TiCoNiSi6 in I4mm, (100) surface, 7.3 Å film by r2SCAN+rVV10 → vacuum work function 4.8 eV
Te in P3121, (0001) surface, 10.0 Å film by PW91+SOC → vacuum work function 4.6 eV; vs expt.: Te (P3121): work function = 5 eV (photoelectric)
Hf2Si in I4/mcm, (101) surface, 10.0 Å film by DFT-LDA → vacuum work function 3.7 eV
CuO, thin (101)-oriented layer, thickness ≈ 10 Å by RPBE+D3 → vacuum work function 5.3 eV
Si, isolated sheet by HSE06 hybrid DFT → vacuum work function 4.7 eV
corundum-type O3Ti2 in R-3c, (10-11) slab, 8.3 Å thick film by BLYP → vacuum work function 3.0 eV; vs expt.: O3Ti2 (R-3c): work function = 3.9 eV (single crystal, (10-12) face, UHV cleaved)
BaFe2OS2 in Pmmn, (100) surface, 7.7 Å film by DFT (PBEsol) → vacuum work function 3.6 eV
B2 NiAl in Pm-3m, (110) surface, 14.2 Å film by DFT (PBEsol) → vacuum work function 4.8 eV; vs expt.: work function = 4.81 eV (CsCl structure (B2), (110) face, photoemission low-energy cutoff)
Sb2Ti in I4/mcm, (1 0 1) slab, 6.5 Å thick film by r2SCAN+SOC → vacuum work function 4.4 eV
IrO4W in P2_1/c, (0 0 1) slab, 10.4 Å thick film by r2SCAN meta-GGA (remark: doubtful) → vacuum work function 5.3 eV
WP2 in Cmc21, (010) surface, 22.3 Å film by DFT (PBE) → vacuum work function 4.9 eV
Se4SnTa in P2/m, isolated sheet, thickness of 2 layers by DFT-LDA → vacuum work function 5.6 eV
TaW, thin (100)-oriented layer, thickness ≈ 8 Å by DFT (PBEsol) → vacuum work function 4.1 eV
NbSn2 in Fddd, (0 1 0) slab, 7.4 Å thick film by DFT (PBEsol) → vacuum work function 4.1 eV
ordered NiGa0.5Al0.5 in Fm-3m, (1 1 0) slab, 4.1 Å thick film by DFT (PBEsol) → vacuum work function 4.9 eV
Tl in Im-3m, (1 1 1) slab, 5.7 Å thick film by DFT (PBEsol) → vacuum work function 3.8 eV; vs expt.: Tl (β, Im-3m): work function = 3.78 eV (polycrystal, 533 K, photoemission)
ordered TaAs1.5P0.5 in Cm, (0 1 0) slab, 10.0 Å thick film by DFT (PBEsol) → vacuum work function 4.6 eV
MoTe2, As substituting for Te in a sheet, 7.14% As by HSE06 hybrid DFT (remark: doubtful) → vacuum work function 5.2 eV
Au4Cu in R-3m, (10-11) surface, 7.6 Å film by DFT (PBEsol) → vacuum work function 5.1 eV
CN5Zr6 in C2/m, (1 0 0) slab, 9.7 Å thick film by DFT-LDA → vacuum work function 2.9 eV
rutile O2V in P4_2/mnm, (0 0 1) slab, 5.7 Å thick film by DFT (PBE) → vacuum work function 4.9 eV; vs expt.: O2V (P21/c): work function = 4.81 eV
ReSTe in F-43m, (0 0 1) slab, 15.3 Å thick film by DFT (PBE) → vacuum work function 4.7 eV
S6TaW2, isolated sheet by DFT (PBEsol) → vacuum work function 5.8 eV
N2WZr in P-6m2, (11-20) slab, 5.5 Å thick film by DFT (PBE) → vacuum work function 3.2 eV